When unstrained V2O5 (Pmmn) is measured, the volume is 12.65 Å³/atom (diffraction). We ran DFT-LDA on beta-vanadium(V) oxide (-1.2% uniaxial strain along [100]) and found that its volume is 10.7 Å³/atom. When vanadium molybdenum ruthenium nitride (V2MoRuN2) in #5 is calculated with optPBE-vdW, the volume is 11.3 Å³/atom.